When MgHf4OsRh4 in R-3m is calculated with DFT-PBE, the volume is 17.1 Å³/atom.
When Na4(O2)(OH)2 in #64 is calculated with r2SCAN+rVV10, the volume is 11.1 Å³/atom.
When Si2O3ClF in #143 is calculated with r2SCAN+rVV10, the volume is 18.5 Å³/atom.
When V2Pt3 in I4/mmm is calculated with DFT (LDA), the volume is 13.7 Å³/atom.
We ran r2SCAN+rVV10 on CsGaS2 in #23 and found that its volume is 38.8 Å³/atom. Measurements on CsGaS2 (C2/c) find a volume of 30.83 Å³/atom (diffraction).
We ran r2SCAN+rVV10 on RbNaCu2O4 in #59 and found that its volume is 15.4 Å³/atom.
When BiTh3N3 in P63mc is calculated with DFT-PBE, the volume is 21.2 Å³/atom.
We ran r2SCAN+rVV10 on PtI2 in #84 and found that its volume is 34.3 Å³/atom.
When Ca2OsH6 in #225 is calculated with DFT-PBE, the volume is 10.6 Å³/atom.
We ran DFT-PBE on CaFeOS in #186 and found that its volume is 16.9 Å³/atom. As measured, it has a volume of 17.29 Å³/atom (293 K, diffraction).
When TiW5Tc2 in #224 is calculated with DFT-r2SCAN, the volume is 15.4 Å³/atom.
When Li5GeN3 in #44 is calculated with r2SCAN+rVV10, the volume is 8.9 Å³/atom.
We ran r2SCAN+rVV10 on Bi2MnTe4 in #166 and found that its volume is 32.4 Å³/atom. As measured, Bi2MnTe4 (R-3m) has a volume of 31.69 Å³/atom (diffraction).
We ran DFT-r2SCAN on Rb2TaIBr6 in Fd-3m and found that its volume is 44.6 Å³/atom.
We ran DFT-PBE on KB2H7 in #82 and found that its volume is 11.3 Å³/atom.
When delafossite CuGaO2 in R-3m is calculated with DFT-r2SCAN, the volume is 10.9 Å³/atom. In the lab, it shows a volume of 11.32 Å³/atom (diffraction).